K2NiF4-type Rb2MgF4 (I4/mmm) by r2SCAN0 => net moment 0.00 μB/atom
RbOH (P31) by DFT-r2SCAN => net moment 0.00 μB/atom
CsRb3O2 (P-4m2) by r2SCAN+rVV10 => density 4.44 g/cm³, energy above competing phases 23 meV/atom, cohesive energy 2.61 eV/atom
orthorhombic BaNiF4 (Cmc21) by r2SCAN, at 0 K, by one route => spontaneous polarisation 7.1 μC/cm²; vs experiment: spontaneous polarisation 6.7 μC/cm²
tetragonal K2MnF5 (P4/mmm) by r2SCAN+U+rVV10 => largest atomic moment 3.28 μB, magnetisation 0.00 T, lead of parallel spins over the best other order -50 meV per magnetic atom
orthorhombic CsAuS (Pmma) by r2SCAN+rVV10 => density 6.17 g/cm³, cohesive energy 3.42 eV/atom
MnReF6 (R-3) by r2SCAN with spin-orbit coupling, self-consistent => self-consistent anisotropy constant K in r2SCAN -5.65 MJ/m³, self-consistent anisotropy energy per magnetic atom in r2SCAN -1.958 meV
tetragonal PtCOCl2 (P42/m) by r2SCAN+D4 => lattice energy 78.8 kJ/mol
cubic WReO6 (Fm-3m) by DFT-PBE => density 7.05 g/cm³, energy above competing phases 16 meV/atom, cohesive energy 6.28 eV/atom, states at Fermi level 0.16 per eV per atom
rhombohedral CdThBr6 (R3) by r2SCAN+D4 => volume 34.8 Å³/atom
tetragonal LuAlO3 (I41/a) by DFT-HSE06 => net moment 0.00 μB/atom
monoclinic Bi3Al2Te3I2Br7 (Cm) by r2SCAN+D4 => computed least direct gap 1.72 eV
rhombohedral BaTiO3 (R3m) by DFT-HSE06 => net moment 0.00 μB/atom
trigonal SnTe2S6 (P-3), nonmagnetic calculation by DFT-PBE => volume 30.1 Å³/atom
orthorhombic Ta2WReB6 (Amm2) by DFT-PBE => energy of formation -0.50 eV/atom
orthorhombic AlPS4 (P222) by DFT-r2SCAN => density 1.88 g/cm³, energy above competing phases 13 meV/atom, cohesive energy 3.82 eV/atom
monoclinic ZrMoI7 (Cm) by r2SCAN+rVV10 => largest atomic moment 1.55 μB, magnetisation 0.07 T
vacancy-ordered double perovskite Rb2PtBr6 (Fm-3m), anion: Br by r2SCAN+rVV10 => energy of hydrolysis to HBr 0.95 eV per H₂O
dittmarite-type KMgPO4·H2O by DFT-r2SCAN => volume 10.9 Å³/atom; vs experiment: volume 10.95 Å³/atom (224 K, diffraction)
scheelite-type NaBiW2O8 (I-4) by DD-r2SCANH with spin-orbit coupling => excess of the least direct gap over the band gap by DD-r2SCANH 0.39 eV
monoclinic LiMnO2 (P21/c) by DFT-r2SCAN => volume 9.1 Å³/atom; vs experiment: LiMnO2 (Pmmn): volume 9.23 Å³/atom (diffraction)
rhombohedral BaMn(CO3)2 (R-3c) by DFT-r2SCAN => density 4.02 g/cm³, energy above competing phases 11 meV/atom, cohesive energy 5.84 eV/atom
LiHgVO4 (P-421m) by r2SCAN+rVV10 => volume 13.5 Å³/atom
tetragonal K2PdRhF6 (I4/m) by DFT-r2SCAN => energy of formation -2.14 eV/atom